Calculated properties

Formula	Space group	Case	Method	Remark	Result	expt.
zincblende SnC	F-43m	-	vdW-DF-cx	-	bulk modulus 115 GPa	-
ordered Mg0.6Zn0.4S	I4/mmm	neutral magnesium vacancy (V_Mg) (site 2 of 2), 50-atom simulation cell, with respect to the elemental phases	PET-MAD-S 1.6+D3(BJ) (machine-learned potential)	-	formation energy 5.08 eV	-
ordered W0.5Mo0.5O3	P4cc	vanadium substituting for molybdenum, on 1 of 4 sublattice sites	DFT-PBEsol	-	substitution energy 1.03 eV	-
hexagonal ZnTe	P63mc	-	DFT-PBEsol	-	volume 27.7 Å³ per atom	volume 27.59 Å³/atom (diffraction)
CaN2	I4/mmm	(100) surface, 10.6 Å film	PBE+D4	-	work function 2.54 eV	-
HfSnS2Se2	P3m1	F substituting for S (next to 3 Hf), 1 in 8	DFT-PBEsol	-	calculated widest gap near the Fermi level 0.662 eV; calculated gap between filled and empty levels 0.000 eV	-
ScInN2	Pmmn	(010) surface, 9.1 Å film	DFT-PBE	-	surface energy 0.94 J/m²	-
CuAg7O4	R-3m	neutral copper-on-silver antisite (Cu_Ag) (site 3 of 3), 24-atom simulation cell, with respect to the elemental phases	PET-OMat-S (machine-learned potential)	-	formation energy -0.59 eV	-
Ge5Sn	I-4m2	indium substituting for tin (In_Sn), on 1 of 5 sublattice sites	DFT-r2SCAN	-	density of states within about 0.4 eV of the Fermi level 0.127 states/eV per atom	-
hexagonal InGaO3(10-10) surface	-	slab thickness = 8.6 Å	HSE06@PBE	-	calculated smallest direct gap 2.814 eV	bulk InGaO3 (β-Ga2O3 type, C2/m): band gap 3.3 eV (approximate)
TiH2	-	slab model of the (110) surface, ca. 8 Å thick	WC	-	work function 2.81 eV	-
Au(110) surface	Fm-3m	slab thickness = 11.4 Å	PET-OMAD-S (machine-learned potential)	-	surface energy 1.22 J/m²	Au (fcc, Fm-3m): mean surface energy 1.4 J/m²
A15 Nb3Ga	-	aluminum substituting for gallium (Al_Ga), on 1 of 8 sublattice sites	DFT-PBEsol	-	substitution energy 0.10 eV	-
Hf3TiS8	P2/m	sheet, 1 layer	r2SCAN+D3(BJ)	-	cleavage energy 0.35 J/m²	-
α-Ga2O3(0001) surface	R-3c	slab thickness = 6.7 Å	PBE+D4	doubtful: it includes the strain energy of another functional's geometry	surface energy 1.35 J/m²	-
ordered AlP0.25As0.75	R3m	selenium substituting for phosphorus (Se_P), on 1 of 4 sublattice sites	WC	doubtful: it includes the strain energy of another functional's geometry	substitution energy 0.50 eV	-
ordered In0.25Ga0.75Te0.5Se0.5	P3m1	-	HSE03	doubtful: the step to a band edge, which was taken from another method's bands, may not hold here	calculated widest gap near the Fermi level 0.262 eV; calculated gap between filled and empty levels 0.262 eV	-
Cu3SSe2	Cmcm	chlorine substituting for selenium (Cl_Se), on 1 of 12 sublattice sites	DFT-PBEsol	-	density of states within about 0.4 eV of the Fermi level 0.443 states/eV per atom	-
FeB2(100) surface	Pnma	slab thickness = 9.6 Å	DFT-PBEsol	-	work function 5.35 eV	-
ordered Mg0.5Zn0.5SiN2	Pc	neutral magnesium vacancy (V_Mg), 32-atom simulation cell, with respect to the elemental phases	DFT-PBEsol	-	formation energy 6.44 eV	-
ordered Si1.5Ge0.5C(100) surface	I-4m2	slab thickness = 4.9 Å	DFT-PBEsol	-	surface energy 1.56 J/m²	-
PtHg2	P4/mmm	cobalt substituting for platinum (Co_Pt), on 1 of 8 sublattice sites	DFT-PBEsol	-	substitution energy 0.90 eV	-
ordered Ga0.75Al0.25P0.5As0.5(010) surface	Cm	slab thickness = 3.9 Å	RPBE	-	ionization potential 5.29 eV	-
ZrSnSSe3	Cm	-	DFT (LDA)	doubtful: the gap is so narrow that the bands may be inverted	mean electron effective mass 0.78 electron masses	-